{"compound": "brannerite-type V2ZnO6", "measured": "smallest direct gap 2.6 eV (powder, diffuse reflectance)", "method": "HSE06", "theoretical direct band gap [eV]": 3.85}
{"compound": "In3BiO6", "space_group": "Ia-3, #206", "method": "r²SCAN", "shallow-donor binding energy in the hydrogenic effective-mass approximation [meV]": 49.9, "orbit radius of a donor electron in the hydrogenic model [angstrom]": 7.4, "total (electronic + ionic) dielectric constant ε0 for screening of a point charge": 19.7}
{"compound": "Sc4YN5", "space_group": "R-3m, #166", "method": "r²SCAN", "mass density [g/cm^3]": 4.68, "E_hull (compound itself excluded from the hull) [meV atom⁻¹]": 40, "cohesive energy per atom [eV/atom]": 6.51}
{"compound": "Pt2Tl3Sn", "space_group": "Pn-3m", "method": "r²SCAN", "formation energy [eV/atom]": -0.2}